## MgZn3Te4 (Amm2)
PET-OMat-S (machine-learned potential) results
atomic volume: 30.8 A^3/atom

## Li4OBr2 (I4/mmm)
PBEsol results
atomic volume: 14.7 A^3/atom

## PtTiCu2 (Cmmm)
HISS results
atomic volume: 13.7 A^3/atom

## Sr3Ca3PbS8 (R-3m)
PBEsol results
atomic volume: 25.8 A^3/atom

## dihafnium nitride (R-3m)
r²SCAN+SOC results
atomic volume: 15.5 A^3/atom

## Au2AgGa2 (P-3m1)
PET-OMat-S (machine-learned potential) results
atomic volume: 19.4 A^3/atom

## SrMg3La2 (P4/mmm)
r²SCAN results
atomic volume: 33.3 A^3/atom

## Pt3Pd3Ag3InGa2 (Cmm2)
BEEF-vdW results
atomic volume: 16.7 A^3/atom

## V2BC (Amm2)
rev-vdW-DF2 results
atomic volume: 8.6 A^3/atom

## SiN2 (Pa-3), +0.5% uniaxial strain along [110]
r²SCAN results
atomic volume: 7.3 A^3/atom

## η-trimanganese dinitride
PBEsol results
atomic volume: 9.2 A^3/atom

## MgLaGe2 (P4/mmm)
r²SCAN results
atomic volume: 23.0 A^3/atom

## Y3Sc2InN6 (C2/m), [010] axis strained uniaxially by +3.6%
AM05 results
atomic volume: 13.3 A^3/atom

## TiV4W (F-43m)
r²SCAN results
atomic volume: 14.3 A^3/atom

## CuAlW2O8 (C2/c)
r²SCAN results
atomic volume: 10.4 A^3/atom

## Si2Sb2Te5Se (P1)
MACE-MPA-0+D3(BJ) (machine-learned potential) results
atomic volume: 30.2 A^3/atom

## PoTeSe4 (P2/m)
BEEF-vdW results
atomic volume: 31.9 A^3/atom

## RbAgS (P-6m2)
PBEsol results
atomic volume: 26.2 A^3/atom

## 2H-YCuO2 (P63/mmc)
r²SCAN+rVV10 results
atomic volume: 15.2 A^3/atom

## Mg3Lu (Fm-3m)
SevenNet-0 (machine-learned potential) results
atomic volume: 24.0 A^3/atom

## Mg3HfZr5N3 (Cm)
HSE06 results
atomic volume: 17.8 A^3/atom

## Ba2Zn2AsSbF2 (P4mm), [100] axis strained uniaxially by -1.5%
r²SCAN results
atomic volume: 22.7 A^3/atom

## CaLaN4 (C2)
r²SCAN results
atomic volume: 13.9 A^3/atom

## Na2AgPoF (P4/mmm)
r²SCAN results
atomic volume: 20.9 A^3/atom

## Mg2Zn3S2Te3 (Imm2)
MACE-MPA-0 (machine-learned potential) results
atomic volume: 27.3 A^3/atom

## NiAs-type barium monoxide, [1-100] axis strained uniaxially by -2.4%
SG4 results
atomic volume: 19.7 A^3/atom

## LiAu2BiCl6 (R-3)
r²SCAN+D4 results
atomic volume: 24.0 A^3/atom

## ZrTiZnN (P2/m)
HSE06 results
atomic volume: 14.7 A^3/atom

## NiCo4 (I4/m)
HSE03 results
atomic volume: 11.5 A^3/atom

## ordered HgS0.2Se0.8 (I4/mmm)
TM results
atomic volume: 22.8 A^3/atom

## ScSeF (C2/m), biaxial ε∥ = +0.75%, (001) plane
rVV10 results
atomic volume: 18.5 A^3/atom

## MgIn (P4/mmm)
HSE06 results
atomic volume: 23.1 A^3/atom
measured: volume 23.03 Å³/atom (diffraction)